First-principles data

HSE06 hybrid DFT predicts that Mg2ZnWO6 (R3) has a volume of 10.7 Å³ per atom. r2SCAN meta-GGA gives arsenopyrite-type RhP2 (P21/c) a volume of 15.1 Å³ per atom. r2SCAN+rVV10 predicts that the lanthanum titanium oxide La<sub>3</sub>TiO (Pm-3m) has a volume of 25.8 Å³ per atom. r2SCAN meta-GGA gives the scandium hafnium nitride ScHf<sub>3</sub>N (Pmn2<sub>1</sub>) a volume of 18.7 Å³ per atom. r2SCAN+rVV10 predicts that palladium monotelluride (PdTe) (P4<sub>2</sub>/m) has a volume of 24.1 Å³ per atom. As measured, PdTe (P63/mmc) has a volume of 21.17 Å³/atom (diffraction). r2SCAN meta-GGA gives the Sc-Rh-Al compound ScRh<sub>2</sub>Al (Fm-3m) a volume of 14.8 Å³ per atom. r2SCAN meta-GGA gives thortveitite-type magnesium diarsenate a volume of 11.8 Å³ per atom. As measured, it has a volume of 11.77 Å³/atom (diffraction). r2SCAN+rVV10 gives ZnMnO3 (R-3) a volume of 9.7 Å³ per atom. r2SCAN+rVV10 gives magnesium zirconium trioxide (MgZrO<sub>3</sub>) (R3c) a volume of 11.4 Å³ per atom. r2SCAN meta-GGA gives the Ba-Ni-Rh compound Ba<sub>2</sub>Ni<sub>2</sub>Rh (P-3m1) a volume of 29.5 Å³ per atom. HSEsol predicts that MgCd<sub>7</sub>Al<sub>8</sub>Sb<sub>8</sub>Te<sub>8</sub> (P1) has a volume of 31.0 Å³ per atom. r2SCAN+U gives the barium cerium manganese oxide Ba<sub>2</sub>CeMnO<sub>5</sub> (Cmc2<sub>1</sub>) a volume of 16.6 Å³ per atom. r2SCAN meta-GGA gives the aluminum carbide Al<sub>32</sub>C (P-43m) (no spin) a volume of 15.9 Å³ per atom. r2SCAN meta-GGA predicts that the Np-In compound NpIn<sub>3</sub> (Pm-3m) has a volume of 24.9 Å³ per atom. r2SCAN meta-GGA gives the tantalum aluminum carbide Ta<sub>5</sub>Al<sub>3</sub>C (P6<sub>3</sub>/mcm) a volume of 15.4 Å³ per atom. r2SCAN meta-GGA gives rosiaite-type calcium metaantimonate a volume of 13.4 Å³ per atom. When CaSb2O6 (P-31m) is measured, the volume is 13.27 Å³/atom (294 K, diffraction). r2SCAN+rVV10 predicts that the mercury titanium nitride HgTi<sub>6</sub>N<sub>4</sub> (Cmcm) has a volume of 11.7 Å³ per atom. r2SCAN meta-GGA predicts that irarsite (IrAsS) (P2<sub>1</sub>3) has a volume of 16.4 Å³ per atom. r2SCAN meta-GGA predicts that PdV2O6 (C2/c) has a volume of 13.9 Å³ per atom. r2SCAN meta-GGA predicts that aluminium tantalate (AlTaO<sub>4</sub>) (P2/c) has a volume of 10.0 Å³ per atom. In experiments on AlTaO4 (C2/m), the volume is 11.73 Å³/atom (diffraction). HSE06 hybrid DFT predicts that distrontium titanate (Sr<sub>2</sub>TiO<sub>4</sub>) (Pbam) has a volume of 13.7 Å³ per atom. Measurements on Sr2TiO4 (I4/mmm) find a volume of 13.58 Å³/atom (diffraction). r2SCAN meta-GGA predicts that Mn2TiO6 (P-31m) has a volume of 9.4 Å³ per atom. GGA-PBEsol gives Heusler MgNi<sub>2</sub>In (Fm-3m) a volume of 14.2 Å³ per atom. r2SCAN+rVV10 predicts that the calcium lead tin telluride Ca<sub>2</sub>PbSnTe<sub>4</sub> (P4/mmm) has a volume of 32.6 Å³ per atom.